Calculated properties

Crystal  Space group  System  Functional  Remark  Result  expt.
double perovskite Cs$_{2}$AgScBr$_{6}$  -  -  r2SCAN  -  energy of formation -1.9 eV/atom  -
vanadium ditelluride (VTe$_{2}$)  P$\bar{3}$m1  -  rVV10  -  volume 27 Å³/atom  VTe2 (C2/m): volume 24.47 Å³/atom (diffraction)
cadmium pyroarsenate (Cd$_{2}$As$_{2}$O$_{7}$)  C2/c  -  r2SCAN+rVV10  doubtful  hole mass (harmonic mean over directions) 1.573 m_e  -
Y$_{4}$BiP$_{2}$Se  P2/m  -  PBEsol  -  bulk modulus 80 GPa  -
HfZrTiSeS$_{5}$  Cm  -  HSE06+D3(BJ)  doubtful  mean electron mass 0.61 m_e  -
CdCuOS  P4/nmm  +0.75% biaxial strain parallel to (100)  r2SCAN  -  volume 16 Å³/atom  -
CdSiBi2  I-42d  +1% uniaxial strain along [100]  r2SCAN  -  volume 34 Å³/atom  -
ordered W$_{0.25}$Mo$_{0.75}$N  Cmm2  -  PBEsol  -  lattice constant a 5.672 Å; lattice constant b 5.689 Å; lattice constant c 4.930 Å; density 11.02 g/cm³; mean distance to the nearest neighbour 2.153 Å  -